Crystal  Space group  System  Method  Remark  Result  lab value
a-In-Zn-O (cation ratio In:Zn = 1:5)  -  In atom (neighbours O at 2.13, 2.15, 2.18, 2.18, 2.22 and 2.24 Å; nearest metal Zn at 2.97 Å; 2.58 Å from the defect) at interstitial H (charge 0; as H on metal; nearest metals Zn at 1.7 Å, Zn at 2.2 Å, Zn at 2.6 Å, In at 2.6 Å and Zn at 2.6 Å)  DFT-r2SCAN  a learned potential made the glass; this form is never the stable one in HSE06  N_s↑ − N_s↓ in the atom's PAW sphere -0.002 electrons; n_p↑ − n_p↓ within the atomic PAW sphere -0.003 electrons; on-site d spin population (PAW sphere) -0.001 electrons  -
P63mc phase of ZnO incorporating 1.2×10²¹ Hf atoms per cm³ in place of 2.78% of its Zn atoms  -  periodic dopants in the neutral charge state, lattice vectors of the r2SCAN-relaxed undoped host, spin-orbit effects omitted  LAK on r²SCAN geometries  the same calculation in HSE06 missed its lab check  computed change in E_g on adding as many electrons to the undoped host in jellium -0.022 eV; optical band gap widening (undoped host, same electron concentration, jellium background) 1.842 eV; m*_e,opt of the undoped host at matched carrier density with jellium compensation 0.561 mₑ; unscreened plasma energy E_p of the undoped host with an equal conduction-electron density on a uniform positive background 2.41 eV  -
a 5-layer stack of WSe2 in AbA BcB CaC AbA BaB stacking  -  sites lettered from the bottom, anions in capitals  r²SCAN+rVV10  not checked against measurements  avg. ESP at layer 2 atoms minus avg. ESP at layer 1 atoms (bottom-up numbering) -40.1 mV; areal density of electrons transferred upward from layer 1 to layer 2 1.34 ×10¹² cm⁻²; avg. ESP at layer 3 atoms minus avg. ESP at layer 2 atoms (bottom-up numbering) -48.6 mV; areal density of electrons transferred upward from layer 2 to layer 3 1.44 ×10¹² cm⁻²; avg. ESP at layer 4 atoms minus avg. ESP at layer 3 atoms (bottom-up numbering) -48.5 mV; areal density of electrons transferred upward from layer 3 to layer 4 1.44 ×10¹² cm⁻²  -
a-InGaZnO4 (low density, 5.24 g/cc)  -  O atom (bonded to 2 In, 1 Ga and 1 Zn; 3.09 Å from the defect) at an O vacancy holding one H (charge -1; as H on metal; the missing O was bonded to 2 In and 1 Ga; nearest metals In at 1.6 Å, In at 2.0 Å, In at 2.9 Å, In at 3.5 Å and Ga at 3.5 Å)  HSE06 on r²SCAN geometries  such values missed their lab check; a learned potential made the glass; metals trap two of the electrons, and in HSE06 such forms are almost never as stable as charge +1  NQCC C_Q for ¹⁷O 2.00 MHz  -
sp²-bonded a-BN  -  reaction B-N + H2 → B-H + H-N of one molecule with one B-N bond, for one representative 1.45 Å B–N bond, attacked B coordinated by 3 N, leaving N by 3 B, at 116° and 130° to the breaking bond  r²SCAN+rVV10  the glass is a bond-switching model  ZPVE contribution to the reactant-complex energy (w.r.t. the infinitely separated molecule and glass) 0.18 eV  -
HN(CH3)2 on the Si-terminated (111) surface of NiSi2  -  -  r²SCAN+rVV10//rev-vdW-DF2  the same calculation in rev-vdW-DF2 missed its lab check  E_ad (negative = bound) -1.34 eV; formation energy referenced to gas-phase CH4, NH3 and H2 0.77 eV  -
RuO2Br2⁺ → RuO2Br⁺ + Br (gas phase)  -  -  ωB97M-V//ωB97X-D3(BJ)  not checked against measurements; a ground state's spin is unsure  ΔE of dissociation at 0 K 2.04 eV  -
In adatom on free-standing monolayer 2H-MoTe2  -  -  DFT-HSE06  not checked against measurements  E_f(q = 0), referenced to bulk In 1.21 eV  -
antipolar orthorhombic Hf0.5Zr0.5O2 (Pbca) with 6.25 cat.% Y, 6.25 cat.% Sc and charge-compensating oxygen vacancies (3.12% of O sites)  -  stress-free, Hf14Zr14Y2Sc2O62 SQS supercell, one configuration  r²SCAN+rVV10  not checked against measurements; the polar phase is strongly distorted  energy difference from the polar Pca2_1 phase, E − E(Pca2_1) -0.7 meV per formula unit  -
aqueous conversion of [In(C4H13N3)(H2O)3]³⁺ (distorted octahedral, singlet, ligand bound by 3 amine N) to [In(C4H13N3)(H2O)4]³⁺ (capped trigonal prismatic, singlet, ligand bound by 3 amine N)  -  balanced by liquid water; ligand, in any protonation state: diethylenetriamine  r²SCAN-D4/SMD//B3LYP-D4 with no outer waters  not checked against measurements  change in standard Gibbs free energy at 25 °C 12.0 kJ mol⁻¹  -
silicon  -  substitutional indium adjacent to substitutional zinc (InSi–ZnSi), charge state -1  DFT-r2SCAN  such values missed their lab check; one k-point can split like atoms by about 0.3 eV; the frozen core may make Si's shifts 10 to 20% too large  ΔE_B(Si 2p) relative to the perfect crystal (initial state, mean of 3 atoms 2.9 Å from the defect centre) -0.78 eV; ΔE_B(Si 2p) relative to the perfect crystal (initial state, mean of 3 atoms 3.2 Å from the defect centre) -0.54 eV; ΔE_B(Si 2p) relative to the perfect crystal (initial state, mean of 2 atoms 4.0 Å from the defect centre) -0.36 eV; ΔE_B(Si 2p) relative to the perfect crystal (initial state, mean of 3 atoms 4.7 Å from the defect centre) -0.22 eV; ΔE_B(Si 2p) relative to the perfect crystal (initial state, mean of 3 atoms 5.0 Å from the defect centre) -0.13 eV  -
β-Si3N4(0001) with 6.0 OH and 6.0 NH per nm², carrying the product of Ru(dmbd)(CO)3 → Ru(dmbd)(CO)2* + CO  -  reaction Ru(dmbd)(CO)2* + H2 → RuH(CO)2(dmbd·H)*, 1.50 nm² supercell  rev-vdW-DF2//r²SCAN+rVV10  not checked against measurements; the slab has a lower form  annealed-surface reaction energy, separated reactants to adsorbed products -0.49 eV  -
amorphous In-Ga-Zn oxide (In:Ga:Zn = 4:1:1)  -  O atom (bonded to 1 In, 1 Ga and 2 Zn; 2.82 Å from the defect) at an O vacancy holding one H (charge -1; as H on metal; the missing O was bonded to 2 In, 1 Ga and 1 Zn; nearest metals Zn at 1.8 Å, In at 1.8 Å, Zn at 2.5 Å, In at 2.7 Å and In at 3.5 Å)  HSE06 on r²SCAN geometries  such values missed their lab check; a learned potential made the glass; it may ionize in a larger cell; metals trap two of the electrons, and in HSE06 such forms are almost never as stable as charge +1  NQCC C_Q for ¹⁷O 3.56 MHz  -
reaction dmpd* + O* → CH3C(CH)CHC(CH2)CH3* + OH* on Ru(0001)  -  dmpd: 2,4-dimethylpentadienyl  r²SCAN+rVV10//rev-vdW-DF2  not checked against measurements  reaction energy at infinite separation of the adsorbed species 0.35 eV  -
the gas-phase dissociative ionization e⁻ + GeClI → GeI + Cl⁺ + 2 e⁻  -  -  r²SCAN-D4//ωB97X-D3(BJ)  not checked against measurements  0 K thermochemical threshold energy 17.01 eV  -
a-In-Zn-O (cation ratio In:Zn = 1:2)  -  In atom (neighbours O at 2.09, 2.12, 2.13, 2.15 and 2.18 Å; nearest metal Zn at 3.03 Å; 6.41 Å from the defect) at an O vacancy holding one H (charge 0; as H on metal; the missing O was bonded to 1 In and 2 Zn; nearest metals Zn at 1.8 Å, Zn at 2.0 Å, In at 2.1 Å, In at 3.2 Å and Zn at 3.3 Å)  LAK on r²SCAN geometries  not checked against measurements; a learned potential made the glass; it may ionize in a larger cell; the isotropic part lacks core polarization; this form is never the stable one in HSE06  isotropic hyperfine constant A_iso of ¹¹⁵In 124 MHz; smallest-magnitude principal value of the ¹¹⁵In hyperfine tensor 121 MHz; intermediate-magnitude principal value of the ¹¹⁵In hyperfine tensor 121 MHz; A_max(¹¹⁵In) (hyperfine principal value of largest magnitude) 129 MHz  -
gallium(III) oxide  C2/m, monoclinic  β-Ga2O3-type structure, b < c < a, β = 104°, equibiaxial tensile strain in the (100) plane, relaxed along the plane normal  DFT-r2SCAN  -  elastic strain energy per atom under a biaxial strain of 0.8% 1.0 meV per atom; elastic strain energy per atom under a biaxial strain of 2% 6.4 meV per atom; elastic strain energy per atom under a biaxial strain of 4% 24.7 meV per atom; elastic strain energy per atom under a biaxial strain of 6% 53.5 meV per atom  -
isolated neutral K–Mn atom pair  -  lowest-lying state found, measured from the free-atom dissociation limit  scalar-relativistic LDA  not checked against measurements  E_int at R = 1.8 Å 2.396 eV; E_int at R = 2 Å 1.131 eV; E_int at R = 2.2 Å 0.449 eV; E_int at R = 2.4 Å 0.018 eV; E_int at R = 2.6 Å -0.237 eV; E_int at R = 2.8 Å -0.405 eV  -
HfRuP  P-62m, hexagonal  -  DFT-PBEsol  the lattice has imaginary phonons at 295 K in one or more functionals  lattice parameter along the a axis 6.369 Å; lattice parameter c 3.7532 Å  a = 6.414, c = 3.753 Å (powder X-ray diffraction)
H* + SiCl* → Si* + HCl* on Rh(211)  -  -  harmonic transition-state theory on optB88-vdW//rev-vdW-DF2  the same calculation in rev-vdW-DF2 missed its lab check on barriers; the path may rise further; only an estimate, as no saddle converged; a reactant or product has no intact minimum  log10 of the site-normalized forward rate constant in s⁻¹ at unit coverages, 200 °C -17.0; log10 of the site-normalized forward rate constant in s⁻¹ at unit coverages, 300 °C -11.5; log10 of the site-normalized forward rate constant in s⁻¹ at unit coverages, 400 °C -7.6  -
wurtzite-structure GaN containing 12.5 at.% zinc and 12.5 at.% titanium relative to total cations  -  stress-free, Ga36Zn6Ti6N48 SQS supercell, one configuration  HSE06 on r²SCAN+rVV10 geometries  this method missed its lab check  computed electronic band gap (counting any defect levels) 2.39 eV  -
Ta  Im-3m  in uniaxial strain normal to (111), lateral lattice held  DFT-PBEsol  not checked against measurements; in r2SCAN an instability sets in before the peak  theoretical strength in uniaxial strain, taken at the first true-stress peak 37.5 GPa; engineering strain at the peak of the tensile stress–strain curve 42 %  -
the gas-phase dissociative ionization e⁻ + AlCl(NH2)2 → Al(NH2)2⁺ + Cl + 2 e⁻  -  -  PBE0-D3(BJ)//ωB97X-D3(BJ)  not checked against measurements  0 K thermochemical threshold energy 11.83 eV  -
bare Ir(111)  -  C atom (bonded to H, 2 C and Zr; one of 5 alike) of intact adsorbed ZrCp(NMe2)3, coverage 0.98 per nm²  r²SCAN on r²SCAN+rVV10 geometries  at best metastable, as a reacted form is lower; the hole is probably overscreened in this small cell; a charge-transfer final state, so the main line may lie higher  Bader charge on core-ionised C, counting the hole's positive charge -1.29 e; adsorbate's uptake of Bader electrons in response to core ionisation (overstates the charge transfer) 0.76  -